DFT results

According to PET-OMat-S (machine-learned potential), ZrTiO4 (zirconium titanium oxide) (space group P2/c, #13) (+2.4% biaxial (001) strain at constant perpendicular cell length) has a strain energy of 19.38 meV atom⁻¹ and a ⟨σ∥⟩ (tension positive) of 9.248 GPa. According to DFT-LDA, ZrMoN2 (space group R-3m) (+3% uniaxial strain along [1-100]) has an electronic DOS in a window of about ±0.2 eV centered on the Fermi energy of 0.595 states/eV per atom and an average Fermi velocity of 4.095 10⁵ m/s. At the DFT (PBE) level, intermetallic ZrVW (space group Imma, #74) shows a mean atomic volume of 18 A^3/atom. According to revPBE, BaSr2Co3O6 (barium strontium cobalt oxide) (space group C2, #5) has an electronic DOS in a window of about ±0.4 eV centered on the Fermi energy of 0.496 states/eV per atom, an electron spin polarization in an energy window around EF of -93.88 % and a largest single-site spin moment (m_max) of 2.280 μ_B. According to PBE+D3(BJ), SnSb (space group P4/mmm) (-0.75% uniaxial strain along [110]) (remark: doubtful) has an average Fermi velocity of 11.72 10⁵ m/s. According to HSE06@PBE, Bi2BrClO4Sr2 (space group Amm2, #38) ((001) biaxial strain, ε = -2.25%) has a calculated lowest direct bandgap of 4.468 eV. According to MACE-MPA-0 (machine-learned potential), Ge2N2O (space group Cmc21) (-0.5% uniaxial strain along [001]) has a mean atomic volume of 14 A^3/atom. In experiments on unstrained Ge2N2O (Cmc21), the volume is 13.68 Å³/atom (diffraction). At the rSCAN level, PSnTi2 (space group P6_3/mmc, #194) (remark: doubtful: it includes the strain energy of another functional's geometry) shows a heat of formation of -0.9 eV per atom. According to rev-vdW-DF2, TaSi (tantalum silicide) (space group Fm-3m, #225) (remark: without LO-TO splitting) has a top zone-centre optical mode of 360 cm⁻¹. At the hybrid DFT (HSE06) level, TaVO4 (tantalum vanadium oxide) (space group Cmmm, #65) shows a net magnetization of 0.3 Bohr magnetons per atom. According to PBEsol+D3, O4SiSn (space group P2, #3) (-1% [010] uniaxial strain) has an average electron effective mass of 0.46 mₑ. According to PET-OMat-S+D3(BJ) (machine-learned potential), In8Se5S3 (space group P3m1) (remark: without LO-TO splitting) has a top zone-centre optical mode of 273 cm⁻¹. At the DFT (PBE) level, SrPbTi2O6 (space group P4/mmm) (on the lattice of SrPbSn2O6) shows an avg. NN distance rNN of 2.222 Å and an average distance from the Ti site to its 6 nearest neighbors of 2.058 Å. At the DFT (PBEsol) level, GePbCSn (space group Pmm2) (remark: doubtful: it relaxed to a cell whose proportions differ from the given one's by over 8%) shows a mean atomic volume of 23 A^3/atom. According to DFT (PBEsol), SnGe2Si2 (space group Cm) has a heat of formation of 0.1 eV per atom. At the Stillinger-Weber (force field) level, CdHgZnSe3 (cadmium mercury zinc selenide) (space group Imm2, #44) shows an incompressibility of 57 GPa.